Pb<sub>3</sub>S<sub>2</sub>Se (Immm) was studied in rSCAN, where its formation energy per atom equals -0.7 eV atom⁻¹.

SrCaY2Au4Zn4 (C2/m) was studied in AM05 (remark: doubtful: it includes the strain energy of another functional's geometry), where its E<sub>mix</sub> (ref. SrYAu<sub>2</sub>Zn<sub>2</sub> and CaYAu<sub>2</sub>Zn<sub>2</sub>, both P-3m1) equals 4.519 meV/atom.

ScGaAl<sub>2</sub>N<sub>4</sub> (Cm) was studied in vdW-DF-C09 (remark: doubtful: it includes the strain energy of another functional's geometry), where its formation energy per atom equals -1.5 eV atom⁻¹.

ε-bismuth(III) oxide (biaxially strained by -1.5% in the (100) plane) was studied in DD-r²SCANH, where its calculated energy gap equals 3.8 eV. Experimentally, unstrained Bi2O3 (α, monoclinic, P21/c) has a band gap of 2.8 eV.

CaCdZn<sub>2</sub>Te<sub>4</sub> (R3m) was studied in r²SCAN-L, where its atomic volume equals 34 Å^3/atom.

yttrium disilicide (I4/mmm) was studied in HSE06 hybrid DFT, where its electronic DOS in a window of about ±0.2 eV centered on the Fermi energy equals 0.285 states/eV per atom and its ⟨v<sub>F</sub>⟩ equals 9.446 10⁵ m/s.

Within r2SCAN meta-GGA, IrGe (R-3m) is found to have an atomic volume of 17 Å^3/atom. In experiments on IrGe (Pnma), the volume is 15.37 Å³/atom (diffraction).

Within HSE06 hybrid DFT, Ta<sub>2</sub>NbC<sub>3</sub> (Immm) is found to have an electronic DOS in a window of about ±0.2 eV centered on the Fermi energy of 0.261 states/eV per atom.